According to DFT-HSE06, Si₄CGe₃ (#115) has a volume of 18.1 Å³/atom.
According to PET-OMat-S (machine-learned potential), RuLaCa₂Sr (#123) has a volume of 36.3 Å³/atom.
At the DFT-HSE06 level, Sn₇S₂Se₂Te₃ (#12) shows a volume of 28.6 Å³/atom.
At the PET-OMAD-S+D3(BJ) (machine-learned potential) level, Ba₄SSe₃ (#65) (under biaxial strain of -1.2% in the (100) plane) shows a volume of 32.6 Å³/atom.
At the DFT (LDA) level, InAuMg₂ (#123) shows a volume of 18.6 Å³/atom.
At the DFT-r2SCAN level, SiSn (P63mc) shows a volume of 27.2 Å³/atom.
According to PET-MAD-S 1.6 (machine-learned potential), Zn₄Mg₂S₅Te (#143) has a volume of 22.0 Å³/atom.
According to vdW-DF3-opt1, cubic Na₃Sb (ε_[001] = +1%, uniaxial) has a volume of 25.6 Å³/atom. As measured, unstrained Na3Sb (P63/mmc) has a volume of 29.48 Å³/atom (diffraction).
At the MACE-MPA-0 (machine-learned potential) level, Ta₂YGe₂ (#139) shows a volume of 19.7 Å³/atom.
At the DFT-r2SCAN level, TaScN₂O (#46) shows a volume of 11.6 Å³/atom.
At the DFT-r2SCAN level, Li₄K₄TeSe₃ (#6) shows a volume of 25.4 Å³/atom.
At the DFT-r2SCAN level, GaIn₂N₂As (#156) shows a volume of 17.7 Å³/atom.
At the DFT (LDA) level, La2RuLi3 (R-3m) shows a volume of 19.7 Å³/atom.
According to BEEF-vdW, CF₄ phase II (remark: doubtful: the pseudopotential, basis or grid may have caused an error) has a volume of 13.2 Å³/atom. As measured, it has a volume of 13.32 Å³/atom (diffraction).
At the DFT-r2SCAN level, Li₃PTe₄ (#121) shows a volume of 29.8 Å³/atom.
According to SevenNet-l3i5 (machine-learned potential), InK₅O₄ (#10) (remark: doubtful: it relaxed to a cell whose proportions differ from the given one's by over 8%) has a volume of 24.9 Å³/atom.
According to PET-OMAD-S (machine-learned potential), Sn7Se2Te5 (C2/m) has a volume of 29.6 Å³/atom.
According to BLYP, MgNa₂I₄ (#139) has a volume of 42.2 Å³/atom.
At the DFT-HSE06 level, Gd₂BaO₃ (#164) (remark: not the ground state) shows a volume of 16.5 Å³/atom.
According to DFT-PBEsol, BaB2GeO6 (R-3) has a volume of 11.7 Å³/atom.
At the MS-B86bl level, AlLiTe₂ (#122) shows a volume of 31.1 Å³/atom.
At the HSEsol+SOC level, YPb2 (Cmcm) (+1.5% biaxial strain in the (100) plane) shows a volume of 27.7 Å³/atom. As measured, unstrained YPb2 (Cmcm) has a volume of 27.77 Å³/atom (diffraction).
According to SG4, A15 SnMo₃ has a volume of 16.3 Å³/atom.
According to DFT-HSE06, Li4Ge4As3P (R3m) has a volume of 19.9 Å³/atom.
According to TM, In₂Al₃As₅ (#44) has a volume of 24.6 Å³/atom.
According to BEEF-vdW, P₂Se (#11) has a volume of 23.5 Å³/atom.
According to DFT-HSE06, Hg₂LiBSe₄ (#82) (under biaxial strain of -1.5% in the (001) plane) has a volume of 22.7 Å³/atom.
According to PET-OMAD-S (machine-learned potential), AlTaTiC (#164) has a volume of 13.9 Å³/atom.
According to DFT-PBEsol, Hg₂Mg₃Te₅ (#160) (under 1 GPa) has a volume of 33.0 Å³/atom.
At the HSE12s level, Pt3Pd6TlCd2 (C2/m) shows a volume of 16.1 Å³/atom.
According to DFT-HSE06, TiWO5 (Amm2) has a volume of 12.8 Å³/atom.
At the DFT-HSE06 level, Co₂IrNb (#123) (under biaxial strain of -1.6% in the (110) plane) shows a volume of 12.4 Å³/atom.